Computed values

1. cesium tin(IV) iodide double perovskite: the RPA on formation and cohesion (on r2SCAN's orbitals) (remark: from white Sn) random-phase-approximation (RPA) formation energy -1.09 eV/atom
2. rock-salt barium telluride: the RPA on formation and cohesion (on r2SCAN's orbitals) random-phase-approximation (RPA) formation energy -2.10 eV/atom, RPA cohesive energy 4.11 eV/atom [expt.: formation enthalpy -266 kJ/mol (NaCl type (B1), 298 K), cohesive energy 707 kJ/mol (heats of formation)]
3. Zn2SrO3 [Immm]: the RPA on formation and cohesion (on r2SCAN's orbitals) random-phase-approximation (RPA) formation energy -2.14 eV/atom, RPA cohesive energy 3.99 eV/atom
4. CuSrSeF [P4/nmm]: the RPA on formation and cohesion (on r2SCAN's orbitals) random-phase-approximation (RPA) formation energy -2.28 eV/atom, RPA cohesive energy 4.25 eV/atom
5. TiGe [Pnma]: the RPA on formation and cohesion (on r2SCAN's orbitals) (remark: from hcp Ti) random-phase-approximation (RPA) formation energy -0.59 eV/atom
6. lanthanum monogermanide (LaGe) [Pnma]: the RPA on formation and cohesion (on r2SCAN's orbitals) random-phase-approximation (RPA) formation energy -0.88 eV/atom
7. In5Ir9B4 [P-62m]: the RPA on formation and cohesion (on r2SCAN's orbitals) (remark: from fcc In) random-phase-approximation (RPA) formation energy -0.231 eV/atom
8. sodium orthotellurate (Na6TeO6) [P2_1/c]: the RPA on formation and cohesion (on r2SCAN's orbitals) random-phase-approximation (RPA) formation energy -1.71 eV/atom, RPA cohesive energy 3.47 eV/atom
9. Ni3CoSi4 [P2_1/m]: the RPA on formation and cohesion (on r2SCAN's orbitals) (remark: from ferromagnetic hcp Co) random-phase-approximation (RPA) formation energy -0.397 eV/atom
10. Ba2O3H2 [R-3m]: the RPA on formation and cohesion (on r2SCAN's orbitals) random-phase-approximation (RPA) formation energy -2.14 eV/atom, RPA cohesive energy 4.37 eV/atom
11. CsCl-type OsTi: the RPA on formation and cohesion (on r2SCAN's orbitals) (remark: from hcp Ti) random-phase-approximation (RPA) formation energy -0.715 eV/atom
12. famatinite (Cu3SbS4): the RPA on formation and cohesion (on r2SCAN's orbitals) random-phase-approximation (RPA) formation energy -0.30 eV/atom, RPA cohesive energy 3.23 eV/atom [expt.: formation enthalpy -248 kJ/mol (powder, 298 K, EMF)]
13. SnAlCuSe4 [I-4]: the RPA on formation and cohesion (on r2SCAN's orbitals) (remark: from white Sn) random-phase-approximation (RPA) formation energy -0.672 eV/atom
14. Al2CS [R-3m]: the RPA on formation and cohesion (on r2SCAN's orbitals) random-phase-approximation (RPA) formation energy -0.81 eV/atom, RPA cohesive energy 4.88 eV/atom
15. BaCoF6 [R-3m]: the RPA on formation and cohesion (on r2SCAN's orbitals) (remark: from ferromagnetic hcp Co and F2 molecules) random-phase-approximation (RPA) formation energy -2.66 eV/atom
16. AlSiCN [Pmc2_1]: the RPA on formation and cohesion (on r2SCAN's orbitals) random-phase-approximation (RPA) formation energy -0.78 eV/atom, RPA cohesive energy 5.67 eV/atom
17. AlHfCo2 [Fm-3m]: the RPA on formation and cohesion (on r2SCAN's orbitals) (remark: from ferromagnetic hcp Co) random-phase-approximation (RPA) formation energy -0.448 eV/atom